Q: What does optB88-vdW//rev-vdW-DF2 give for a (100)-oriented surface of Mo$_5$Si$_3$ (pentamolybdenum trisilicide) (I4/mcm) (outer planes as cut: Si2/Mo2/Mo2/Si2 at depths of 0.0/0.6/1.0/1.6 Å, axes: 9.7 × 9.7 × 4.9 Å) (remark: not checked against measurements)?
A: The E$_{vac}$ − E$_F$ is 4.75 eV.

Task: estimate the r2SCAN+rVV10 on rescaled PBEsol geometries result for a (112)-oriented surface of CoSi$_2$ (cobalt disilicide) (CaF2 type, unreconstructed, vicinal of (111), intact Si-Co-Si terrace layer, lowest-energy edge (PBEsol, midpoint μ), min. CN = 5 at Si, ΔN_Si = +1 per period vs. bulk + terraces) (remark: not checked against measurements).
Answer: E$_{vac}$ − E$_F$ 4.92 eV

Q: What does r2SCAN on r2SCAN+rVV10 geometries give for the adsorbate-free Al (111) facet?
A: The E$_{vac}$ − E$_F$ is 4.07 eV.

When Rh (Fm-3m) is measured, the work function is 4.98 eV (thermionic).
Task: estimate the RPBE on rescaled PBEsol geometries result for the (701) surface of Rh (Fm-3m) (unreconstructed, vicinal to (100)) (remark: not checked against measurements).
Answer: E$_{vac}$ − E$_F$ 4.73 eV

Task: estimate the DFT-PBEsol result for Cu(111) with In in a quarter of its top layer (remark: the added element's arrangement is assumed).
Answer: E$_{vac}$ − E$_F$ 4.43 eV

Task: estimate the DFT-PBEsol result for the (3 2 -1)-oriented surface of Mo (molybdenum) (Im-3m) (vicinal to (110), no surface reconstruction) (remark: not checked against measurements).
Answer: E$_{vac}$ − E$_F$ 4.29 eV

Q: What does RPBE on rescaled PBEsol geometries give for the (9 9 -2) surface of W (Im-3m) (unreconstructed, vicinal to (110)) (remark: not checked against measurements)?
A: The E$_{vac}$ − E$_F$ is 4.46 eV.

As measured, NiSi (Pnma) has a work function of 4.84 eV (approximate value).
Q: What does optB88-vdW//rev-vdW-DF2 give for a (201)-oriented surface of NiSi (nickel monosilicide) (Pnma) (outer planes as cut: Si/Ni/Si/Ni at depths of 0.0/0.4/0.5/0.6 Å, axes: 5.2 × 3.4 × 5.6 Å) (remark: not checked against measurements)?
A: The E$_{vac}$ − E$_F$ is 4.96 eV.

Task: estimate the RPBE result for Ru(0001) under 1.5% of biaxial tension.
Answer: E$_{vac}$ − E$_F$ 4.78 eV

Experiment gives WSi2 (I4/mmm) a work function of 4.62 eV.
Q: What does optB88-vdW//rev-vdW-DF2 give for the (211) surface of WSi2 (I4/mmm) (outer planes as cut: W/Si/Si/W at depths of 0.0/0.5/0.9/1.4 Å, axes: 3.2 × 3.2 × 7.9 Å) (remark: not checked against measurements)?
A: The E$_{vac}$ − E$_F$ is 4.11 eV.

Q: What does LDA on rescaled PBEsol geometries give for the (3 -1 1)-oriented surface of Ir (iridium) (Fm-3m) (vicinal to (100), no surface reconstruction) (remark: not checked against measurements)?
A: The E$_{vac}$ − E$_F$ is 5.70 eV.

Q: What does RPBE//rev-vdW-DF2 give for a (102)-oriented surface of Rh$_2$Si (Pnma) (outer planes as cut: Rh/Rh/Rh/Si at depths of 0.0/0.4/0.9/1.1 Å, axes: 5.5 × 3.9 × 7.4 Å) (remark: not checked against measurements)?
A: The E$_{vac}$ − E$_F$ is 4.50 eV.

Task: estimate the RPBE result for Ta(110) under 3% of biaxial compression.
Answer: E$_{vac}$ − E$_F$ 4.76 eV

Experiment gives IrSi (Pnma) a work function of 5.08 eV (photoemission in UHV).
Task: estimate the optB88-vdW//rev-vdW-DF2 result for the (011) surface of IrSi (Pnma) (outer planes as cut: Si2/Si2/Ir2/Ir2 at depths of 0.0/1.1/1.9/2.1 Å, axes: 5.6 × 3.3 × 6.3 Å) (remark: not checked against measurements).
Answer: E$_{vac}$ − E$_F$ 4.76 eV